DFT results

CoNi5S8 [F-43m]
functional: PBEsol+DMFT
largest lasting moment of a d shell in the paramagnet: 0.780 μB
largest instantaneous moment of a d shell: 2.012 μB
mass enhancement of the quasiparticles: 1.401

CAl$_4$I$_6$O [R3m]
functional: HSEsol
calculated smallest direct gap: 2.489 eV
hole mass (harmonic mean over directions): 0.840 m_e

α-V$_2$O$_5$ [Pmmn]
functional: HSE06+D3
calculated smallest direct gap: 3.895 eV
median energy of the optical transitions: 7.785 eV
observed: smallest direct gap 2.3 eV (powder, diffuse reflectance)

Ti2GaC MAX phase [P63/mmc], -3% biaxial strain in the (11-20) plane
functional: r2SCAN meta-GGA
strain normal to the (11-20) plane: 1.540 %

YPo [P63/mmc]
functional: PBEsol+SOC
remark: doubtful
mean Fermi velocity: 3.831 10⁵ m/s

SnSe$_2$ [P6$_3$/mmc]
functional: HSE06 hybrid DFT
remark: doubtful: it includes the strain energy of another functional's geometry
energy of formation: -0.1 eV/atom
observed: SnSe2 (P-3m1): formation enthalpy -124.7 kJ/mol (298 K)

Au$_3$NbSeTe$_3$ [R3m]
functional: MACE-MPA-0+D3(BJ) (machine-learned potential)
volume: 27 Å³/atom

KP$_6$ [Pm-3m]
functional: DFT (PBEsol)
remark: doubtful
density of states within about 0.2 eV of the Fermi level: 0.374 states/eV per atom

CoPt$_2$ [I4/mmm]
functional: MACE-MPA-0 (machine-learned potential)
volume: 14 Å³/atom

Mo$_3$Re$_5$ [P4/mmm], at the lattice parameters of Mo$_3$Cr$_5$
functional: LDA (VWN)
density of states within about 0.2 eV of the Fermi level: 0.790 states/eV per atom

Pb$_3$SnS$_4$ [Cmmm]
functional: r2SCAN meta-GGA
lattice constant a: 8.397 Å
lattice constant b: 11.87 Å
lattice constant c: 4.199 Å
density: 6.890 g/cm³
mean distance to the nearest neighbour: 2.952 Å
shortest distance from S to its first shell of neighbours: 2.936 Å

CoAu4Cu3 [Pmmm]
functional: r2SCAN meta-GGA
volume: 15 Å³/atom